DFT results

r2SCAN+D3(BJ) predicts that monoclinic PdTeI2 (P21/m) (remark: doubtful: this method may have relaxed the cell to another structure than the given one) has a volume of 30.8 Å³/atom.
MACE-MPA-0 (machine-learned potential) predicts that tetragonal Ti3FeRh2 (P4/mmm) has a volume of 14.4 Å³/atom.
PBEsol predicts that monoclinic PbSn5S6 (C2/m) has a volume of 24.0 Å³/atom.
PBEsol predicts that tetragonal SmPt2Ge2 (P4/nmm) has a volume of 18.7 Å³/atom.
PET-OMat-S (machine-learned potential) predicts that tetragonal U4Sb4Bi3As (I-42m) has a volume of 27.5 Å³/atom.
PBEsol predicts that tetragonal Au2Cu2SnSb (I4mm) has a volume of 18.0 Å³/atom.
PBEsol gives tetragonal Y5Sn3 (I4/mcm) a volume of 27.0 Å³/atom. Experimentally, Y5Sn3 (P63/mcm) has a volume of 28.03 Å³/atom (diffraction).
PBEsol gives orthorhombic Ca2CdSb2 (Pnma) a volume of 28.5 Å³/atom. In the lab, Ca2CdSb2 (Pnma) shows a volume of 29.25 Å³/atom (120 K, diffraction).